[PBEsol] ZnCuAuZr in F-43m (remark: without LO-TO splitting): highest zone-center phonon = 190 cm-1
[HSE03] Sn2MnCr3 in P4mm (remark: without LO-TO splitting): highest zone-center phonon = 367 cm-1
[PBEsol+DMFT] TiHf2Al in P4/mmm: largest lasting moment of a d shell in the paramagnet = 0.156 μB, largest instantaneous moment of a d shell = 1.633 μB, mass enhancement of the quasiparticles = 1.071
[LDA] Pd2YMg2 in I4/mmm: formation energy = -0.62 eV/atom
[PBEsol] Bi2Au2K2RbCs in Pm: calculated band gap = 0.73 eV
[r2SCAN] Mo2C in P-31m: density of states within about 0.2 eV of the Fermi level = 0.635 states/eV per atom
[SevenNet-0 (machine-learned potential)] Pd4Ca2SiGeSb2 in Amm2: volume = 21.0 Å³/atom
[HSE06] Ca3SeC3 in P-6m2, +2% equibiaxial strain in (0001), other strain components zero: calculated band gap = 1.99 eV
[MACE-MPA-0 (machine-learned potential)] Al8CuAgW2 in P312: shear modulus (Hill average) = 51.03 GPa, Young's modulus (Hill average) = 135.7 GPa, elastic constant C11 = 172.2 GPa, elastic constant C12 = 111.0 GPa, elastic constant C13 = 93.30 GPa, elastic constant C33 = 269.4 GPa
[LDA (VWN)] AlSc3N4 in Cmmm, -1.5% equibiaxial strain in (001), other strain components zero (remark: doubtful: the gap is so narrow that the bands may be crossed or inverted): calculated band gap = 0.05 eV
[r2SCAN] In2Ti6ON in Fm-3m: magnetic moment = 0.50 μB/atom
[PBEsol] In4Ba3O9 in R-3: formation energy = -2.05 eV/atom
[r²SCAN+D4] B1 ZnO, uniaxial [111] strain of -1%: calculated band gap = 1.63 eV [experimental value: unstrained ZnO (P63mc): band gap = 3.2 eV (bulk)]
[PBEsol] Co3IrGeSi3 in R3: elastic constant C44 = 98.22 GPa, Poisson's ratio (Hill average) = 0.315, longitudinal speed of sound in a polycrystal = 6.226 km/s, transverse speed of sound in a polycrystal = 3.234 km/s, elastic Debye temperature = 476.0 K
[HSE06] Co3Ge in Pm-3m: density of states within about 0.4 eV of the Fermi level = 0.266 states/eV per atom, spin polarisation near the Fermi level = 5.87 %, largest spin moment on one atom = 1.769 μB
[r2SCAN] RuTlLiH6 in P312: electron effective mass = 0.65 m_e
[MS-B86bl] Hf2PdPt3 in P4mm: density of states within about 0.2 eV of the Fermi level = 0.584 states/eV per atom
[rVV10] GaInSSe in Pm: calculated band gap = 0.32 eV
[MS2] TlHg2LiSe2S2 in C2 (remark: doubtful: it includes the strain energy of another functional's geometry): formation energy = -0.41 eV/atom
[PET-MAD-S 1.6 (machine-learned potential)] VTa2CN2 in Cm: lowest optical phonon at the zone centre (negative if imaginary) = 144.6 cm⁻¹
[r2SCAN] Ga2ZnMgSr in I-4m2, (110) in-plane biaxial strain of -0.75%: lattice constant a = 4.394 Å, lattice constant c = 11.23 Å, density = 4.854 g/cm³, mean distance to the nearest neighbour = 2.750 Å, shortest distance from Mg to its first shell of neighbours = 2.687 Å, longest distance from Mg to its first shell of neighbours = 2.687 Å
[LDA] full-Heusler AlCo2Mn: density of states within about 0.2 eV of the Fermi level = 0.554 states/eV per atom, mean Fermi velocity = 1.564 10⁵ m/s, spin polarisation near the Fermi level = 84.92 %, largest spin moment on one atom = 2.508 μB
[r2SCAN] Ru2Si in Fm-3m: formation energy = -0.14 eV/atom
[LDA] trigonal BaSi2 (remark: without LO-TO splitting): highest zone-center phonon = 423 cm-1 [experimental value: BaSi2 (orthorhombic, Pnma): highest zone-centre phonon = 486 cm⁻¹ (film, Raman microscopy)]
[GW (G0W0 from PBEsol)] Li2BaGeSe2S2 in Fmm2, on the lattice of Li2PbGeSe2S2: calculated band gap = 3.01 eV
[PBEsol] PbSnO3 in R3m (remark: doubtful: two programs disagree under PBEsol): static dielectric constant = 62.1 [experimental value: PbSnO3 (phase not stated): static permittivity = 12 (ceramic, 293 K, at 1 MHz, high dielectric loss)]
[HSE06] Mg4RbP2As in P4/mmm (remark: without LO-TO splitting): highest zone-center phonon = 355 cm-1
[HSE12] V4GaGeC2 in P-6m2: lowest optical phonon at the zone centre (negative if imaginary) = 113.4 cm⁻¹
[MACE-MPA-0+D3(BJ) (machine-learned potential)] IrLiTe2 in P63/mmc (remark: without LO-TO splitting): highest zone-center phonon = 181 cm-1
[LDA] TaTiBa2O6 in Fm-3m: formation energy = -3.47 eV/atom
[HSE06] Rb2KAt3 in P-3m1: calculated band gap = 3.88 eV
[vdW-DF-C09] Ni4HfMg in F-43m: density of states within about 0.2 eV of the Fermi level = 0.687 states/eV per atom